Simulation summary

Task: estimate the PET-OMat-S (machine-learned potential) result for ordered Sn0.375Ge0.625Se0.25Te0.75 (Cm).
Answer: formation energy per atom -0.2 eV/atom

Q: What does r2SCAN give for ordered Al2Te1.5S1.5 (Cm)?
A: The computed min. direct gap is 2.920 eV.

Q: What does PBEsol give for Cu7 Ru1 (Fm-3m)?
A: The DOS near EF (about ±0.2 eV) is 0.663 states/eV per atom.

Q: What does HSE06+BSE give for Bi1 Li5 O5 (C2/m)?
A: The Eb^exc of the direct-exciton ground state is 1.041 eV and the first bright exciton energy EX is 2.902 eV.

Task: estimate the PBEsol result for CdInAlSe4 (I-4).
Answer: hole effective mass (harmonic mean over directions) 0.297 m_e

Q: What does EAM (force field) give for TiTaPt2AlCu3 (Pmm2) (-3% biaxial strain in the (001) plane) (remark: doubtful: it relaxed to a cell whose proportions differ from the given one's by over 8%)?
A: The E_strained − E_unstrained is 12.58 meV atom⁻¹ and the ⟨σ∥⟩ (tension positive) is -5.123 GPa.

Task: estimate the r2SCAN result for Ba2CaCu2Tl2O8 (I4/mmm) (at 12 GPa).
Answer: DOS near EF (about ±0.4 eV) 0.145 states/eV per atom

Q: What does SevenNet-0 (machine-learned potential) give for Fe1 Ga2 Hf1 (Cmcm)?
A: The lowest q = 0 optical phonon frequency ν_opt (minus sign if imaginary) is 23.78 cm⁻¹.

Q: What does TM give for MnFeSe2 (P-4m2)?
A: The magnetic moment per atom is 0.9 μB per atom.

Task: estimate the PBEsol result for Ir1 Ru7 (Fm-3m).
Answer: V/N 13 Å³/atom

Task: estimate the OFR2 result for Ni2FeTaO6 (R3).
Answer: magnetic moment per atom 0.5 μB per atom

Task: estimate the r2SCAN+rVV10 result for Fe1 Ge2 Sc1 Zr1 (C2/m).
Answer: DOS near EF (about ±0.2 eV) 0.644 states/eV per atom

Q: What does rSCAN give for P2O3 (Cmc21) (remark: doubtful: it includes the strain energy of another functional's geometry)?
A: The formation energy per atom is -1.6 eV/atom.
Experimentally, P4O6 (P21/m) has a formation enthalpy of -1640.1 kJ/mol (298 K).

Task: estimate the Hartree-Fock result for Ca1 Ni1 O3 (P63mc).
Answer: computed electronic band gap 11.3 eV

Task: estimate the PBEsol result for Co7NiGe4 (C2/m).
Answer: magnetic moment per atom 0.2 μB per atom

Task: estimate the r2SCAN result for ordered Ir3In0.5Al0.5 (P4/mmm).
Answer: formation energy per atom -0.1 eV/atom

Task: estimate the AM05 result for C1 Cr2 Ni2 (R-3m).
Answer: computed electronic band gap 0.0 eV

Q: What does HSE06 give for Hf2 Te1 (C2/m) (+3% biaxial strain in the (001) plane)?
A: The V/N is 25 Å³/atom.

Task: estimate the r2SCAN result for stannite Cu2HgGeS4 (+2% uniaxial strain along [100]).
Answer: V/N 20 Å³/atom
In the lab, unstrained Cu2HgGeS4 (I-42m) shows a volume of 19.84 Å³/atom (diffraction).

Task: estimate the PBEsol result for YCoIn5 (P4/mmm) (+1.6% uniaxial strain along [001]).
Answer: computed electronic band gap 0.0 eV

Task: estimate the HSE06 result for Ta11Mo (Immm).
Answer: formation energy per atom 0.0 eV/atom

Task: estimate the N12 result for Lu2ScAlO6 (C2/m).
Answer: computed min. direct gap 3.960 eV

Task: estimate the HISS result for Pd1 W1 (P4/nmm).
Answer: K0 248 GPa

Q: What does r2SCAN give for Ta7Ni (Im-3m)?
A: The DOS near EF (about ±0.2 eV) is 1.010 states/eV per atom.